With rSCAN, we obtain for tetragonal ZrNiGe in No. 129 a density of states within about 0.2 eV of the Fermi energy of 0.483 states/eV per atom.

Calculations on Sc5Nb2O12 in C2/m with HSE yield a V/N of 11.5 Å3/atom.

Calculations on orthorhombic TiGeSi in No. 65 with HISS+SOC yield a calculated energy band gap of 0.00 eV.

Calculations on orthorhombic Ga5PAs3Sb in No. 44 with HSE yield a calculated min. direct gap of 1.159 eV.

With r²SCAN, we obtain for trigonal AgInRuH6 in No. 149 a heat of formation of 0.08 eV atom⁻¹.

With r²SCAN, we obtain for SrMgAsO4F in C2/c (on the lattice of CaMgAsO4F) (remark: without LO-TO splitting) an ω_max(Γ) of 886 cm-1.

With PET-OMat-S (machine-learned potential), we obtain for orthorhombic MoRu7 in No. 35 a min. optical phonon freq. at Γ (imag. as negative) of 121.0 cm-1.

With r²SCAN, we obtain for trigonal Cd3SeTe2 in No. 156 a heat of formation of -0.62 eV atom⁻¹.

With SevenNet-0 (machine-learned potential), we obtain for HfMoGe in Pnma (-1% biaxial strain in the (010) plane) a min. optical phonon freq. at Γ (imag. as negative) of 61.13 cm-1.

With r²SCAN, we obtain for monoclinic ScTaO4 in No. 15 an average nearest-neighbor distance at the 8-coordinate Sc site of 2.243 angstrom.

With GGA-PBEsol, we obtain for cubic NbCoNiAl in No. 216 (+1% uniaxial strain parallel to [111]) a V/N of 12.9 Å3/atom.

Calculations on Y2InAl in Amm2 with GGA-PBEsol yield a density of states within about 0.2 eV of the Fermi energy of 0.953 states/eV per atom, a G_VRH of 29.03 GPa, a Young's modulus (Voigt–Reuss–Hill average) of 75.64 GPa, an intraband plasma frequency ωp (isotropic average) of 3.185 eV, an orientationally averaged ρλ figure of merit of 16.50 10⁻¹⁶ Ω m² and a Poisson's ratio (Voigt–Reuss–Hill average) of 0.303.

Calculations on tetragonal Au2BrI in No. 101 with HSE06+D3(BJ) (remark: doubtful: it relaxed to a cell whose proportions differ from the given one's by over 8%; without LO-TO splitting) yield an ω_max(Γ) of 237 cm-1.

With GGA-PBEsol, we obtain for CsCl-type YZn (at 1 GPa) a V/N of 21.5 Å3/atom. In experiments on YZn (Pm-3m) at ambient pressure, the volume is 22.56 Å³/atom (diffraction).

Calculations on CrNi3 in Pm-3m (on the lattice of CrIr3) with r²SCAN (remark: doubtful: the cells may be in different spin or electronic states, so their differences needn't come from the stated change) yield a min. optical phonon freq. at Γ (imag. as negative) of 128.3 cm-1.

Calculations on tetragonal AuAg3 in No. 139 ((001) plane strained biaxially by -3%) with HSE (remark: without LO-TO splitting) yield an ω_max(Γ) of 154 cm-1.

Calculations on A15 Mo3Ge in No. 223 with r²SCAN yield a V/N of 15.1 Å3/atom.

Calculations on trigonal AlB2P3 in No. 156 (at 5 GPa) with GGA-PBEsol yield a unit cell dimension a of 3.307 angstrom, a c-axis lattice parameter of 17.24 angstrom, a density of 2.878 g cm⁻³, an average nearest-neighbor distance of 2.009 angstrom, a minimum distance from B to its nearest neighbors of 1.945 angstrom and a longest center-to-vertex distance in the B coordination polyhedron of 2.009 angstrom.

Calculations on tetragonal CdMgPt2Al in No. 119 with optPBE-vdW yield a density of states within about 0.2 eV of the Fermi energy of 0.240 states/eV per atom.

Calculations on CuZrP2 in P4/nmm with GGA-PBEsol yield a stiffness matrix element C44 of 64.52 GPa, a Poisson's ratio (Voigt–Reuss–Hill average) of 0.294, a longitudinal sound velocity vl (polycrystalline) of 6.324 km s⁻¹, a transverse wave speed cT in a polycrystalline solid of 3.414 km s⁻¹ and a ΘD (elastic) of 463.9 K.

Calculations on trigonal Hf2VNbN4 in No. 156 with r²SCAN yield a ρph(300 K) in the ab plane of 91.86 μΩ·cm, a phonon-limited resistivity along the c axis at room temperature of 86.97 μΩ·cm, a λ of 0.752 and a 300 K electron mean free path of 2.950 nm.

With MACE-MPA-0 (machine-learned potential), we obtain for tetragonal Mg2NbAg3 in No. 123 a bulk modulus K of 77 GPa.

Calculations on zinc-blende SrO in F-43m with LDA yield a V/N of 20.5 Å3/atom. As measured, SrO (Fm-3m) has a volume of 17.18 Å³/atom (diffraction).

Calculations on FeNi5Zn2C2 in I4/mmm with HSE yield a V/N of 10.3 Å3/atom.